[HSE] cubic cuprous oxide in Pn3̄m, (111)-oriented surface, 5.0 Å thick layer: E_vac − E_VBM = 6.09 eV [experiment: ionisation energy = 5.78 eV ((111) face, 90 K, 6 eV laser photoemission)]